Simulation summary

NbVZn$_{6}$ in P4/mmm; SevenNet-0 (machine-learned potential); arithmetic mean of the Voigt and Reuss shear moduli 32.30 GPa; modulus of elasticity (Hill average) 88.73 GPa; elastic constant C$_{11}$ 150.9 GPa; elastic constant C$_{12}$ 106.1 GPa; elastic constant C$_{13}$ 98.49 GPa; elastic constant C$_{33}$ 145.7 GPa
MgBe$_{4}$SSe$_{4}$ in Imm2; PET-MAD-S 1.6 (machine-learned potential); volume per atom 18 Å³/atom
GaAlP$_{2}$ in P3m1; GFN1-xTB (tight binding); volume per atom 22 Å³/atom
full-Heusler NbFe$_{2}$Al, biaxial ε$_{∥}$ = +0.75%, (001) plane; PET-OMat-S (machine-learned potential); volume per atom 13 Å³/atom
SnGeO$_{4}$ in Cmmm, uniaxial strain ∥ [010]: -1.5%; GGA-PBE; elastic strain energy 3.179 meV/atom; applied uniaxial stress (σ > 0 for tension) -5.768 GPa
Ti$_{2}$V$_{2}$GeSi in P4mm; r²SCAN; volume per atom 15 Å³/atom
BaSrCuO$_{3}$ in Imm2, biaxially strained by -2.25% in the (001) plane, cell otherwise fixed; GGA-PBEsol; mean density of states in a window of roughly ±0.2 eV centred on E$_{F}$ 0.118 states/eV per atom; elastic strain energy 12.28 meV/atom; direction-averaged in-plane stress σ$_{ip}$ (positive for tension) -5.654 GPa
W2Se3Te, sheet, +1% biaxial strain in its plane; LDA+SOC (remark: doubtful); electron affinity χ 4.2 eV
AuInO$_{3}$ in C2/c; GGA-PBE; volume per atom 14 Å³/atom
LaNi2SnPb in I4mm; LDA (remark: doubtful: it includes the strain energy of another functional's geometry); ΔE$_{f}$ -0.4 eV atom⁻¹
orthorhombic magnesium silicon nitride, biaxial ε$_{∥}$ = +0.8%, (001) plane; GGA-PBE; volume per atom 11 Å³/atom
MgZn$_{3}$O$_{4}$ in P3m1; HSE06@PBE; calculated bandgap 3.0 eV; vs measured: Mg0.25Zn0.75O (alloy, wurtzite, P63mc): band gap = 3.8 eV (film, 300 K, optical absorption)
MgZnSi$_{2}$O$_{6}$ in C2/c, applied [100]–[010] shear of +1.5%; r²SCAN; elastic strain energy 0.514 meV/atom; shear component of the stress tensor 1.008 GPa
ScAlN$_{2}$ in P4/mmm; GGA-PBEsol; ΔE$_{f}$ -1.6 eV atom⁻¹
sodium niobate in Pna2$_{1}$, biaxial ε$_{∥}$ = +1.5%, (001) plane; PBE0@PBE; calculated E$_{g}$ (direct) 5.273 eV; vs measured: unstrained NaNbO3 (Pbcm): smallest direct gap = 4.45 eV (295 K, spectroscopic ellipsometry)
MnGeO$_{4}$ in Cmmm; GGA-PBE; unit-cell edge length a 6.305 Å; lattice constant b 6.348 Å; cell parameter along the c axis 2.892 Å; density 5.497 g/cm³; avg. NN distance r$_{NN}$ 1.892 Å; smallest first-neighbour distance of oxygen 1.892 Å
zinc-blende gallium bismuthide; r2SCAN+SOC; mean density of states in a window of roughly ±0.2 eV centred on E$_{F}$ 0.091 states/eV per atom
PtNi$_{3}$Si$_{4}$ in Pm, biaxial ε$_{∥}$ = -0.5%, (001) plane; r²SCAN; calculated bandgap 0.0 eV
RuSi2 in Fm-3m; GGA-PBE; mean density of states in a window of roughly ±0.2 eV centred on E$_{F}$ 0.777 states/eV per atom; mean magnitude of the group velocity on the Fermi surface 5.314 10⁵ m/s
spinel nickel germanate, biaxial ε$_{∥}$ = +1.5%, (001) plane; GGA-PBEsol; magnetic moment per atom 0.6 μB per atom
InGa$_{4}$BN$_{6}$ in P3m1; MACE-MPA-0 (machine-learned potential); frequency of the lowest Γ-point optical mode (negative values denote imaginary frequencies) -68.89 cm⁻¹
HfSi$_{5}$N$_{8}$ in I$\bar{4}$; PET-MAD-S 1.6 (machine-learned potential) (remark: without LO-TO splitting); top zone-centre optical mode 984 cm⁻¹
MgCoO$_{2}$ in P3m1; GGA-PBEsol (remark: not the ground state); magnetic moment per atom 0.7 μB per atom
TaMoS$_{2}$Se$_{2}$ in P3m1; PBE+D3(BJ) (remark: doubtful); mean density of states in a window of roughly ±0.4 eV centred on E$_{F}$ 0.343 states/eV per atom
FeBi$_{2}$SnO$_{6}$ in R3; GGA-PBEsol; ΔE$_{f}$ -1.3 eV atom⁻¹
zirconium disulfide in Pa$\bar{3}$; PBE+D3(BJ); relative energy vs. the Fm$\bar{3}$m polymorph 3.02 meV/atom
Li$_{2}$HOI in Pnma; GGA-PBE; conduction-band effective mass 0.41 m₀
WTeMo$_{2}$O$_{12}$ in Cm, biaxial ε$_{∥}$ = -1%, (001) plane; optB88-vdW; conduction-band effective mass 1.87 m₀
t-zirconia; GGA-PBE; conduction-band effective mass 0.81 m₀
SnGeSi$_{2}$O$_{8}$ in P1; GGA-PBEsol; calculated bandgap 3.2 eV
GeSi$_{2}$O$_{6}$ in C222, biaxial ε$_{∥}$ = -0.8%, (001) plane; PET-MAD-S 1.6 (machine-learned potential); elastic strain energy 0.711 meV/atom; direction-averaged in-plane stress σ$_{ip}$ (positive for tension) -0.978 GPa
Li$_{2}$GaAlTe$_{4}$ in I$\bar{4}$; GGA-PBE; m$_{h}$* (harmonic average over directions) 0.384 m₀